orthorhombic LaAu10Al2 [Fmmm] by DFT-r2SCAN -> atomic volume 19 A^3/atom
monoclinic Na2ScCrS4 [P2/m] by DFT-r2SCAN -> atomic volume 19 A^3/atom
monoclinic FeRh2Pt8 [C2/m] by DFT-r2SCAN -> atomic volume 15 A^3/atom
Co4Zn5 [I4/mmm] by DFT-r2SCAN -> atomic volume 12 A^3/atom
La5PdAg4 [P4/mmm] by DFT-r2SCAN -> atomic volume 27 A^3/atom
monoclinic RbCoTaS3 [P21/m] by DFT-r2SCAN -> atomic volume 21 A^3/atom
Ba2PdBi6 [P-3m1] by r2SCAN+rVV10 -> atomic volume 32 A^3/atom
monoclinic Ac2FeInO6 [C2/m] by r2SCAN+U -> atomic volume 14 A^3/atom
monoclinic BaIr2P2 [C2/c] by DFT-r2SCAN -> atomic volume 20 A^3/atom; vs measured: BaIr2P2 (I4/mmm): volume 19.58 Å³/atom (diffraction)
Li4CuWO6 [C2] by DFT-r2SCAN -> atomic volume 9 A^3/atom
trigonal AgCoPuCl6 [P-31c] by r2SCAN+U -> atomic volume 25 A^3/atom
rhombohedral MnTa3Te8 [R3m] by r2SCAN+rVV10 -> atomic volume 27 A^3/atom